First-principles data

Crystal	Space group	Case	Theory	Remark	Result	experimental value
BaSrTi2O6	Fm-3m	-	r2SCAN	-	harmonic mean of the directional hole effective masses 1.170 m_e	-
Re2SeTe3	P3m1	-	PBEsol	doubtful: it includes the strain energy of another functional's geometry	E_f 0.14 eV/atom	-
CuSnO2	P4mm	under 2 GPa	LDA	-	cell volume per atom 13.4 Å3/atom	-
MoSSe	P-6m2	-0.5% uniaxial strain along [11-20]	r²SCAN+rVV10	-	electron band mass 0.64 m_e	-
BaCaNb2O6	P4/mmm	(001) biaxial strain, ε = -4.5%	revPBE	doubtful	DOS near E_F (about ±0.2 eV) 0.243 states/eV per atom	-
CO2	Ima2	-2% biaxial strain in the (010) plane	PBEsol	-	ΔE vs. the undeformed cell 7.746 meV per atom; average in-plane stress (tensile positive) -6.461 GPa	-
ReTe2	P-3m1	-	SevenNet-l3i5 (machine-learned potential)	doubtful: it includes the strain energy of another functional's geometry	E − E_2H -63.25 meV per atom	-
HfZrO4	P-4m2	-	r²SCAN+D3(BJ)+SOC	without LO-TO splitting	ω_max(Γ) 665 1/cm	-
cubic CaSnO3	-	fixed PbSnO3 cell	SCAN	-	calculated E_gap 1.94 eV	unstrained CaSnO3 (Pnma): band gap 4.4 eV (powder, diffuse reflectance)
w-BN	P63mc	(0001) biaxial strain, ε = +1.2%	PBE	without LO-TO splitting	ω_max(Γ) 1097 1/cm	unstrained BN (hexagonal, AA' stacking, P63/mmc): highest zone-centre phonon 1367 cm⁻¹ (infrared spectroscopy)
Sc6CoTe2	P-62m	uniaxial strain ε = -0.5% along [0001]	PET-MAD-S 1.6 (machine-learned potential)	-	cell volume per atom 21.5 Å3/atom	-
pyrophanite (MnTiO3)	R-3	-4.5% (0001) biaxial strain, out-of-plane dimension fixed	AM05	-	magnetic moment 0.00 μB per atom	-
Si	Pm-3m	at 5 GPa	MACE-MPA-0 (machine-learned potential)	-	cell volume per atom 15.3 Å3/atom	Si (Fd-3m) at ambient pressure: volume 20.02 Å³/atom (298 K, diffraction)
Sn4CuAu3	P-3m1	-2% biaxial strain in the (0001) plane	PBE	-	density of states at the Fermi energy 0.355 states/eV per atom; ΔE vs. the undeformed cell 8.555 meV per atom; average in-plane stress (tensile positive) -2.856 GPa	-
Sb2Te3	R-3m	at 6 GPa	r²SCAN+rVV10	without LO-TO splitting	ω_max(Γ) 184 1/cm	Sb2Te3 (rhombohedral, R-3m) at ambient pressure: highest zone-centre phonon 165 cm⁻¹ (Raman spectroscopy)
PdCoGaAl	P4mm	under 6 GPa	PBEsol	-	change in cell volume -3.048 %	-